crystal  symmetry  case  method  remark  result  measured
BaZrP2O8  P-3m1  -  HSE06  doubtful: two programs disagree under PBEsol  mean bond length between the Zr site and its 6 nearest neighbours 2.060 Å  -
cubic MgScPdIn  F-43m  -  HSE06  -  minimum optical phonon frequency ω_min at the Γ point (imaginary modes negative) 59.40 cm^-1  -
CuAuHgSiSe4  I-4  -  HISS  -  conduction-band effective mass 0.11 m_0  -
hexagonal TiNiAl  P63/mmc  -  MACE-MPA-0 (machine-learned potential)  -  volume 13.9 Å3/atom  -
tetragonal TiMo7  P4/mmm  biaxial ε_∥ = -3%, (001) plane  HSE06  without LO-TO splitting  top zone-centre optical mode 334 cm^-1  -
tetragonal CaAu2In2  I4/mmm  -  r2SCAN  -  product of resistivity and electron mean free path along the c direction 12.04 10⁻¹⁶ Ω m²  -
BiO2  C2/c  +3% uniaxial strain along [001]  HSE06  -  volume 15.1 Å3/atom  unstrained BiO2 (C2/c): volume 13.98 Å³/atom (diffraction)
orthorhombic SrPdH4  Immm  sheared by +3% between the [001] and [100] axes  vdW-DF2  -  E_strained − E_unstrained 0.099 meV/atom; shearing stress 0.081 GPa  -
cubic Hf4Au4InGa3  P-43m  -  HSE12  -  hole effective mass (harmonic mean over directions) 0.463 m_0; arithmetic mean of the Voigt and Reuss shear moduli 64.16 GPa; Hill-averaged Young's modulus 166.0 GPa; maximum zone-centre phonon frequency ω_max of the modelled cell 194.8 cm^-1; alloy formation enthalpy from the F-43m parent compounds HfAuIn and HfAuGa 9.698 meV/atom; polycrystalline Poisson's ratio ν (Hill average) 0.293  -
rhombohedral Rh2PtCoAl4  R-3m  -  HSE06  -  formation energy per atom -1.13 eV per atom  -
tetragonal CaTiNbIr2  I-4m2  -  HSE06  -  density of states within about 0.2 eV of the Fermi energy 0.517 states/eV per atom  -
trigonal WPtS3Te  P3m1  -  r²SCAN+rVV10  -  formation energy per atom -0.37 eV per atom  -